pyrite-type zinc disulfide
functional: PET-MAD-S 1.6 (machine-learned potential)
longitudinal sound speed in the polycrystalline material: 5.696 km s⁻¹
polycrystalline shear wave velocity: 3.094 km s⁻¹
Debye characteristic temperature from elastic data: 396.0 K

titanium carbide in Fm-3m, #225, constrained to the HfC lattice
functional: PET-OMat-S (machine-learned potential)
longitudinal sound speed in the polycrystalline material: 7.397 km s⁻¹
polycrystalline shear wave velocity: 4.825 km s⁻¹
Debye characteristic temperature from elastic data: 678.0 K

B2 NiZr
functional: PET-MAD-S 1.6 (machine-learned potential)
longitudinal sound speed in the polycrystalline material: 4.361 km s⁻¹
polycrystalline shear wave velocity: 1.534 km s⁻¹
Debye characteristic temperature from elastic data: 204.7 K
experimental value: NiZr (CrB type, Cmcm): Debye temperature 270 K

lead titanate in Pm-3m, #221, constrained to the PbZrO3 lattice
functional: PET-OMat-S (machine-learned potential)
longitudinal sound speed in the polycrystalline material: 4.626 km s⁻¹
polycrystalline shear wave velocity: 2.703 km s⁻¹
Debye characteristic temperature from elastic data: 364.5 K
experimental value: unstrained PbTiO3 (P4mm): Debye temperature 337 K (polycrystal, calorimetric, specific heat)